When ordered GaAs₀.₂₅P₀.₇₅ (P4̄3m, no. 215) (uniaxial strain ∥ [110]: +1.2%) is calculated with PET-MAD-S 1.6 (machine-learned potential), the ΔE vs. the undeformed cell is 1.104 meV atom⁻¹ and the σ (uniaxial, tension positive) is 1.409 GPa.
When Zr₂TiSiO₈ (I4̄m2, no. 119) is calculated with MACE-MPA-0 (machine-learned potential) (remark: without LO-TO splitting), the maximum zone-center phonon frequency (no LO-TO splitting) is 901 cm⁻¹.
When Ni₂AuSn (P4/mmm, no. 123) (biaxial ε∥ = +2.4%, (001) plane) is calculated with PBE, the out-of-plane strain normal to (001) is -3.840 %.
We ran PBE on ZrSi (Cmcm, no. 63) (remark: doubtful: it includes the strain energy of another functional's geometry) and found that its ΔEf is -0.5 eV per atom. As measured, ZrSi (FeB type, Pnma) has a formation enthalpy of -37 kcal/mol (298 K).
We ran HSE03 on HfGeO₄ (Pc, no. 7) and found that its calculated E_gap is 5.5 eV.
When 19H-SiC (biaxial ε∥ = +1.5%, (0001) plane) is calculated with r²SCAN, the ΔE vs. the undeformed cell is 8.674 meV atom⁻¹ and the ⟨σ∥⟩ (tension positive) is 8.813 GPa.
We ran PBE on NbAs (P6₃mc, no. 186) and found that its mean Fermi speed is 1.822 10⁵ m/s.
We ran MACE-MPA-0+D3(BJ) (machine-learned potential) on KAuS₅ (Ibam, no. 72) (remark: doubtful: it relaxed to a cell whose proportions differ from the given one's by over 8%) and found that its volume per atom is 25 Å^3/atom. Measurements on it find a volume of 24.59 Å³/atom (diffraction).
When ordered InP₀.₂₅As₀.₇₅ (Pm, no. 6) is calculated with PBEsol, the volume per atom is 28 Å^3/atom.
When MnGa₂PbO₆ (P6̄m2, no. 187) is calculated with revTPSS (remark: doubtful: it includes the strain energy of another functional's geometry), the ΔEf is -1.2 eV per atom.
We ran MACE-MPA-0 (machine-learned potential) on Mn2FeO3 (P2/m) (-1.5% biaxial strain in the (001) plane) and found that its ΔE vs. the undeformed cell is 4.605 meV atom⁻¹ and its ⟨σ∥⟩ (tension positive) is -4.301 GPa.
When Pb₂HfTaO₆ (P4/mmm, no. 123) (biaxial ε∥ = +1%, (001) plane) is calculated with PET-OMAD-S (machine-learned potential), the ΔE vs. the undeformed cell is 3.139 meV atom⁻¹ and the ⟨σ∥⟩ (tension positive) is 3.650 GPa.
We ran PET-OMAD-S (machine-learned potential) on ordered In₀.₇₅Ga₀.₂₅Sb₀.₂₅As₀.₇₅ (Pm, no. 6) and found that its bulk modulus B is 50 GPa.
We ran PBEsol on MgGeN2 (P3m1) (+0.5% biaxial strain in the (0001) plane) and found that its ΔE vs. the undeformed cell is 0.527 meV atom⁻¹ and its ⟨σ∥⟩ (tension positive) is 1.551 GPa.
When La₂TeO₆ (R3̄, no. 148) is calculated with PBE (remark: without LO-TO splitting), the maximum zone-center phonon frequency (no LO-TO splitting) is 662 cm⁻¹.
When ordered Zr₀.₅Ti₀.₅Si₂ (Amm2, no. 38) is calculated with r²SCAN, the near-Fermi-level density of states (DOS, window half-width ≈ 0.2 eV) is 0.207 states/eV per atom.
When VNbC₂ (P4/mmm, no. 123) is calculated with RPBE, the near-Fermi-level density of states (DOS, window half-width ≈ 0.2 eV) is 0.536 states/eV per atom, the mean Fermi speed is 4.909 10⁵ m/s, the polycrystalline shear modulus in the Voigt-Reuss-Hill approximation is 198.2 GPa, the isotropic Young's modulus in the Voigt–Reuss–Hill (VRH) scheme is 482.5 GPa, the elastic constant C11 is 542.5 GPa and the elastic constant C12 is 196.5 GPa.
When Na2S (P63/mmc) is calculated with PBEsol, the one-third of the trace of the high-frequency dielectric tensor is 4.214.
When a freestanding sheet of Bi₃Sb₃SeS₂Te₆ (both in-plane lattice constants changed by -0.8%) is calculated with PBE+D3(BJ) (remark: doubtful), the ionisation energy is 5.0 eV.
When AuTe₂I (Pmma, no. 51) (biaxial ε∥ = -1%, (001) plane) is calculated with PBEsol, the volume per atom is 30 Å^3/atom. As measured, unstrained AuTe2I (Pmma) has a volume of 30.24 Å³/atom (diffraction).
We ran MACE-MPA-0 (machine-learned potential) on MoSiC₂ (P6₃mc, no. 186) (biaxial ε∥ = -1%, (0001) plane) and found that its volume per atom is 11 Å^3/atom.
We ran PBE on In2GaSb3 (P3m1) and found that its lattice parameter along the a axis is 4.601 angstrom, its c lattice constant is 22.51 angstrom, its ρ_calc is 5.348 g/cc and its nearest-neighbor distance averaged over all atoms is 2.784 angstrom.
We ran Stillinger-Weber (force field) on ordered Cd₀.₅Zn₀.₅S (R3m, no. 160) (uniaxial strain ∥ [0001]: -1.6%) and found that its volume per atom is 22 Å^3/atom.
We ran MS2 on LiGaC (P63/mmc) (remark: without LO-TO splitting) and found that its maximum zone-center phonon frequency (no LO-TO splitting) is 695 cm⁻¹.